DFT results

Q: What does PET-OMat-S (machine-learned potential) give for Sn2AgAu [P-3m1, no. 164]?
A: The elastic modulus C44 is 18.88 GPa, the VRH Poisson's ratio is 0.397, the speed of sound (longitudinal, polycrystalline) is 2.964 km s⁻¹, the speed of sound (shear waves, polycrystal) is 1.223 km s⁻¹ and the θ_D from the mean sound velocity is 142.6 K.

Task: estimate the DFT (PBEsol) result for InOF [Fddd, no. 70] (+6.75% shear, axes [100] and [010]).
Answer: average nearest-neighbor distance ⟨d_NN⟩ 2.138 angstrom, shortest F–X distance (X in the first shell) 2.121 angstrom and maximum distance from F to its first-shell neighbors 2.157 angstrom

Q: What does PET-OMat-S (machine-learned potential) give for SnVGe2 [P-4m2]?
A: The volume is 26.5 Å³/atom.

Q: What does PET-OMAD-S (machine-learned potential) give for Cu2Ir [P-3m1, no. 164]?
A: The formation energy per atom is 0.07 eV atom⁻¹.

Task: estimate the GFN1-xTB (tight binding) result for InBi8LiTe14 [P2/m, no. 10] (uniaxial strain ∥ [010]: -1.5%).
Answer: total energy per atom referenced to zero strain 0.609 meV atom⁻¹ and uniaxial tensile stress (negative in compression) -0.450 GPa

Q: What does LAK give for In2Sb2SeSTe4 [Imm2, no. 44]?
A: The near-Fermi-level density of states (DOS, window half-width ≈ 0.2 eV) is 0.312 states/eV per atom.

Task: estimate the DFT (PBEsol) result for FeSi-type RuSi [P213].
Answer: calculated band gap E_g 0.22 eV
In experiments on it, the band gap is 0.31 eV (activated resistivity).

Task: estimate the PBE+D2 result for NiCuAl2 [P4/mmm] (-1.5% biaxial strain in the (110) plane).
Answer: near-Fermi-level density of states (DOS, window half-width ≈ 0.2 eV) 0.229 states/eV per atom and average v_F 9.217 10⁵ m/s

Task: estimate the DFT (PBEsol) result for antiperovskite GaFe3C.
Answer: wavenumber of the lowest-lying optical phonon at the Brillouin zone centre (negative if imaginary) 152.4 cm⁻¹

Q: What does DFT (PBEsol) give for Ti4NiMgO8 [F-43m, no. 216]?
A: The calculated band gap E_g is 0.00 eV.

Q: What does DFT-LDA give for a freestanding sheet of AlBSb2?
A: The ionisation energy is 4.91 eV.

Q: What does DFT (PBE) give for GaLiCs2Cl6 [Fm-3m, no. 225] (pressure: 4 GPa)?
A: The volume is 23.8 Å³/atom.

Q: What does DFT (PBE) give for a freestanding sheet of PtSn2S3Se3?
A: The hole effective mass m_h* harmonically averaged over directions is 0.420 m0.

Q: What does PBEsol0 give for ordered Si0.5Ge0.5 [Cm, no. 8] (pressure: 1.5 GPa)?
A: The calculated band gap E_g is 1.59 eV.
Experimentally, Si0.5Ge0.5 (alloy, amorphous) has an optical gap of 1.43 eV (film, hydrogenated a-Si,Ge:H, about 50 at.% Ge, magnetron sputtered, Tauc plot).

Q: What does DFT (PBE) give for TiRuSr2O6 [P4/mmm, no. 123]?
A: The unit cell dimension a is 3.931 angstrom, the cell parameter along the c axis is 7.948 angstrom, the theoretical density is 5.680 g cm⁻³, the average nearest-neighbor distance ⟨d_NN⟩ is 2.123 angstrom, the shortest Sr–X distance (X in the first shell) is 2.768 angstrom and the maximum distance from Sr to its first-shell neighbors is 2.823 angstrom.

Q: What does PET-OMat-S (machine-learned potential) give for Al2CoNi2Pt [P4mm, no. 99]?
A: The formation energy per atom is -0.44 eV atom⁻¹.

Task: estimate the LAK result for Co6GeSi5 [Pmm2, no. 25] (uniaxial strain ∥ [001]: -2.25%).
Answer: net magnetization 0.34 μB per atom

Q: What does DFT (PBEsol) give for NiAs-type MoN [P63/mmc] (+2% uniaxial strain along [1-100], other dimensions held)?
A: The near-Fermi-level density of states (DOS, window half-width ≈ 0.2 eV) is 0.468 states/eV per atom and the average v_F is 6.890 10⁵ m/s.

Q: What does Vashishta (force field) give for β-quartz SiO2 (+1.5% biaxial strain parallel to (10-10))?
A: The wavenumber of the lowest-lying optical phonon at the Brillouin zone centre (negative if imaginary) is -91.59 cm⁻¹.

Q: What does DFT (PBEsol) give for Al5GaN3P3 [Cm, no. 8] (+1% biaxial strain parallel to (001))?
A: The unit cell dimension a is 12.68 angstrom, the b lattice parameter is 3.513 angstrom, the cell parameter along the c axis is 8.432 angstrom, the theoretical density is 3.136 g cm⁻³, the average nearest-neighbor distance ⟨d_NN⟩ is 2.061 angstrom and the shortest P–X distance (X in the first shell) is 2.242 angstrom.

Task: estimate the rev-vdW-DF2 result for BaGeF4 [P4/nmm].
Answer: volume 16.0 Å³/atom

Q: What does DFT-LDA give for NbCsF6 [R-3, no. 148] (-1.5% strain along the [0001] axis, no transverse cell relaxation)?
A: The calculated smallest direct gap is 5.656 eV.

Task: estimate the DFT (PBEsol) result for In4Al2P3N3 [Cm] (remark: without LO-TO splitting).
Answer: maximum zone-center phonon frequency (no LO-TO splitting) 519 cm⁻¹

Task: estimate the DFT (PBEsol) result for Cu5Pd5EuK [Cmm2, no. 35] (+0.75% biaxial strain parallel to (001)).
Answer: net magnetization 0.55 μB per atom

Q: What does revPBE give for In2ClBr [P4/mmm] (remark: doubtful: it includes the strain energy of another functional's geometry)?
A: The formation energy per atom is -0.68 eV atom⁻¹.

Task: estimate the r2SCAN meta-GGA result for Sn2Cu3Ni3 [Pmm2, no. 25].
Answer: unit cell dimension a 4.265 angstrom, b lattice parameter 5.376 angstrom, cell parameter along the c axis 4.609 angstrom, theoretical density 9.493 g cm⁻³, average nearest-neighbor distance ⟨d_NN⟩ 2.582 angstrom and shortest Ni–X distance (X in the first shell) 2.598 angstrom

Q: What does DFT (PBE) give for CdAu2Rh4Li [Pmmm, no. 47] (remark: doubtful: it includes the strain energy of another functional's geometry)?
A: The formation energy per atom is 0.18 eV atom⁻¹.

Task: estimate the PET-MAD-S 1.6 (machine-learned potential) result for SiCO4 [P2_1, no. 4] (+0.8% biaxial strain parallel to (010)).
Answer: volume 10.7 Å³/atom

Task: estimate the HSE03 result for ZrSiC2 [P3m1, no. 156].
Answer: calculated smallest direct gap 1.190 eV

Task: estimate the DFT (PBE) result for Ga3AlAs4 [P3m1].
Answer: volume 23.7 Å³/atom

Q: What does PET-OMat-S (machine-learned potential) give for Zr5SiN8 [R-3m, no. 166]?
A: The volume is 12.9 Å³/atom.

Task: estimate the DFT (PBEsol) result for BiIn [F-43m, no. 216].
Answer: incompressibility 36 GPa